We ran r²SCAN+rVV10 on Zr2AsS2 in R-3m, no. 166 and found that its mean atomic volume is 21.8 Å³/atom. When Zn3Te2Br2 in P-4m2, no. 115 is calculated with r²SCAN+rVV10, the mean atomic volume is 28.4 Å³/atom. We ran vdW-DF-cx on Li2PdCl6 in P-31m and found that its mean atomic volume is 19.7 Å³/atom. When Na3VO3S in R3c is calculated with DFT-r2SCAN, the mean atomic volume is 15.9 Å³/atom. We ran DFT-r2SCAN on ZnBe3TeO7 in R3m, no. 160 and found that its mean atomic volume is 10.1 Å³/atom. When Ti4N5 in P-1, no. 2 is calculated with DFT-r2SCAN, the mean atomic volume is 10.2 Å³/atom. When Y2Co in I4/mcm, no. 140 is calculated with DFT-r2SCAN, the mean atomic volume is 24.3 Å³/atom. We ran DFT-r2SCAN on BeB10C4 in C2 and found that its mean atomic volume is 7.0 Å³/atom. We ran DFT-PBE on BaScGe in P4/nmm, no. 129 and found that its mean atomic volume is 30.0 Å³/atom. When cerium phosphide (CeP) in Fm-3m, no. 225 (no spin) is calculated with r²SCAN+rVV10, the mean atomic volume is 24.0 Å³/atom. When CeP (Fm-3m) is measured, the volume is 25.63 Å³/atom (diffraction). When CaPd2Sb in Fm-3m, no. 225 is calculated with DFT-r2SCAN, the mean atomic volume is 19.1 Å³/atom. We ran DFT-r2SCAN on RbPt2Ge2 in I4/mmm, no. 139 and found that its mean atomic volume is 23.9 Å³/atom. We ran DFT-PBE on RbKSi2H6 in R3m, no. 160 and found that its mean atomic volume is 18.2 Å³/atom. We ran DFT-r2SCAN on Y5Cl in P-3m1 and found that its mean atomic volume is 30.3 Å³/atom. When dicalcium phosphate (CaHPO4) in Cc, no. 9 is calculated with DFT-PBEsol, the mean atomic volume is 10.8 Å³/atom. Experiment gives CaHPO4 (P1) a volume of 11.05 Å³/atom (diffraction). When Th3ZrO8 in Pm-3m, no. 221 is calculated with DFT-r2SCAN, the mean atomic volume is 13.7 Å³/atom. When Cs2Lu6In9 in Cmmm, no. 65 is calculated with DFT-PBE, the mean atomic volume is 32.5 Å³/atom. When Cs2LiScBr6 in P-6m2, no. 187 is calculated with r²SCAN+rVV10, the mean atomic volume is 32.4 Å³/atom. When YCuOSe in R-3m, no. 166 is calculated with r²SCAN+rVV10, the mean atomic volume is 16.5 Å³/atom. When rock-salt thorium monoselenide is calculated with r²SCAN+rVV10, the mean atomic volume is 26.0 Å³/atom. Experimentally, it has a volume of 25.19 Å³/atom (diffraction). We ran DFT-r2SCAN on OsRhPt7Au in Pm, no. 6 and found that its mean atomic volume is 15.2 Å³/atom. We ran DFT-r2SCAN on Gd4Ir3Pd in Im-3m, no. 229 and found that its mean atomic volume is 20.8 Å³/atom. When AlB2-type vanadium diboride in P6/mmm, no. 191 is calculated with DFT-r2SCAN, the mean atomic volume is 7.8 Å³/atom. Experimentally, VB2 (P6/mmm) has a volume of 7.82 Å³/atom (diffraction). When RaNi2Si2 in Cmcm, no. 63 is calculated with r²SCAN+rVV10, the mean atomic volume is 20.3 Å³/atom.